Calculated properties

delta′-NbN (P63/mmc)
functional: PBE
atomic volume: 10.7 A^3/atom
measured: volume 10.55 Å³/atom (diffraction)

ordered Ga0.5Al0.5As0.5Sb0.5 (R3m)
functional: PBE
remark: doubtful: it includes the strain energy of another functional's geometry
ΔHf: -0.25 eV atom⁻¹

Ti3C2 MXene (P63/mmc)
functional: PET-OMat-S (machine-learned potential)
atomic volume: 12.4 A^3/atom

BaGeSi3O9 (P-6c2)
functional: rigid-ion Morse (force field)
minimum optical phonon frequency ω_min at the Γ point (imaginary modes negative): 73.32 cm-1

CsAgF3 (I4/mcm), +1.6% biaxial strain in the (001) plane
functional: WC
atomic volume: 17.6 A^3/atom
measured: unstrained CsAgF3 (I4/mcm): volume 17.94 Å³/atom (diffraction)

Gd2YO2 (I4/mmm)
functional: MACE-MPA-0 (machine-learned potential)
G_Hill: 26.93 GPa
Young's modulus (Voigt–Reuss–Hill average): 70.29 GPa
C11: 105.7 GPa
C12: 41.83 GPa
C13: 39.21 GPa
C33: 90.17 GPa

CuPt-ordered In0.5Ga0.5Sb
functional: revPBE+D3(BJ)
remark: without LO-TO splitting
maximum zone-center phonon frequency (no LO-TO splitting): 215 cm-1

MgSiN2 (magnesium silicon nitride) (R3m), on the lattice of MgGeN2
functional: MACE-MPA-0 (machine-learned potential)
G_Hill: 48.69 GPa
Young's modulus (Voigt–Reuss–Hill average): 122.7 GPa
C11: 145.9 GPa
C12: 75.69 GPa
C13: 26.83 GPa
C33: 218.7 GPa
measured: unstrained MgSiN2 (Pna21): shear modulus 113 GPa (powder), Young's modulus 281 GPa (powder)

AlWN2 (R-3m)
functional: LDA
remark: doubtful: it includes the strain energy of another functional's geometry
ΔHf: -1.02 eV atom⁻¹

ordered CsPbCl0.5Br2.5 (Fmm2), -2.4% biaxial strain in the (010) plane
functional: PBEsol
lattice parameter a: 10.90 Å
lattice parameter b: 12.04 Å
lattice parameter c: 11.21 Å
density: 5.034 g/cm³
⟨dNN⟩: 3.011 Å
smallest first-neighbour distance of bromine: 2.921 Å

Mg2Bi (P6/mmm)
functional: RPBE+SOC
avg. Fermi velocity vF: 7.368 10⁵ m/s

M'-yttrium tantalate (P2/c)
functional: BLYP
ΔHf: -3.59 eV atom⁻¹
measured: formation enthalpy -2067 kJ/mol (M' monoclinic, powder, 298 K, oxide melt solution calorimetry with literature oxide enthalpies)

CuCo2Ni (Pmm2)
functional: MACE-MPA-0 (machine-learned potential)
atomic volume: 11.2 A^3/atom

Mn2CoPd (P4/mmm)
functional: r2SCAN
density of states N(E) averaged over approximately EF ± 0.2 eV: 0.399 states/eV per atom
avg. Fermi velocity vF: 4.969 10⁵ m/s
maximum spin magnetic moment on a single atom: 3.798 μ_B

CaC2-type barium carbide
functional: HSE06@PBE
calculated minimum direct band gap: 3.360 eV

Pt2Ga3 (P-3m1)
functional: PBEsol+SOC
density of states N(E) averaged over approximately EF ± 0.2 eV: 0.228 states/eV per atom